First-principles data

DFT-r2SCAN predicts that ScIn2N3 (space group Cc, monoclinic) has an a of 10.60 angstrom, a unit-cell edge length b of 6.126 angstrom and a unit-cell parameter c of 6.644 angstrom.
DFT-r2SCAN predicts that Mo2CrRuN4 (space group P3m1, trigonal) has an a of 2.806 angstrom, a unit-cell parameter c of 11.10 angstrom, a crystallographic density Dx of 8.799 g/cm^3, a mean nearest-neighbour (NN) spacing of 2.087 angstrom and a separation of the closest pair of atoms of 2.040 angstrom.
DFT-r2SCAN predicts that NaZr2AsTe2 (space group R-3m, rhombohedral) has an a of 4.020 angstrom and a unit-cell parameter c of 32.51 angstrom.
DFT-r2SCAN gives a vanadium substitutional on Ir (site 1 of 2) in TaIr (space group Pmma, orthorhombic) (1 in 12) an a of 13.73 angstrom, a unit-cell edge length b of 2.905 angstrom, a unit-cell parameter c of 4.786 angstrom, a mean distance between the dopant and its 12 nearest neighbours of 2.856 angstrom and a ΔV_atom/V_atom of 0.317 %.
DFT-PBEsol gives Mg4Zn3O7 (space group R-3m, rhombohedral) an a of 2.997 angstrom and a unit-cell parameter c of 51.38 angstrom.
DFT-r2SCAN gives an Ag substitutional on Cu in KNaCuAs (space group P21/m, monoclinic) (1 in 8) an a of 5.698 angstrom, a unit-cell edge length b of 5.428 angstrom, a unit-cell parameter c of 6.526 angstrom, a mean distance between the dopant and its 2 nearest neighbours of 2.505 angstrom and a ΔV_atom/V_atom of 1.271 %.
DFT-r2SCAN predicts that Pb7S5SeTe (space group Imm2, orthorhombic) has an a of 4.294 angstrom, a unit-cell edge length b of 6.112 angstrom and a unit-cell parameter c of 30.27 angstrom.
DFT-r2SCAN gives KInH (space group R-3m, rhombohedral) an a of 5.121 angstrom and a unit-cell parameter c of 20.88 angstrom.
DFT-r2SCAN predicts that Rb substituting for Ba in BaIn4Ga3 (space group P4/mmm) (1 in 4) has an a of 4.955 angstrom, a unit-cell parameter c of 8.370 angstrom, a mean distance between the dopant and its 18 nearest neighbours of 3.736 angstrom and a ΔV_atom/V_atom of 0.071 %.
DFT-r2SCAN gives Mg substituting for Pb in pyrite-type PbO2 (space group Pa-3) (12.5% Mg) an a of 5.336 angstrom, a mean distance between the dopant and its 6 nearest neighbours of 2.136 angstrom and a ΔV_atom/V_atom of -1.705 %.
As measured, LaNbO4 (C2/c) has a = 5.558, b = 11.529, c = 5.201 Å (monoclinic fergusonite, 300 K, I2/a setting, powder XRD, on the paper's own axes). DFT-PBEsol predicts that fergusonite LaNbO4 has an a of 7.252 angstrom, a unit-cell edge length b of 11.42 angstrom and a unit-cell parameter c of 5.153 angstrom.
DFT-r2SCAN gives a Ti substitutional on Ta (10-fold site) in Ta2Si (space group Pnma, orthorhombic) (1 in 16) an a of 6.718 angstrom, a unit-cell edge length b of 3.480 angstrom, a unit-cell parameter c of 8.286 angstrom, a mean distance between the dopant and its 10 nearest neighbours of 2.763 angstrom and a ΔV_atom/V_atom of -0.508 %.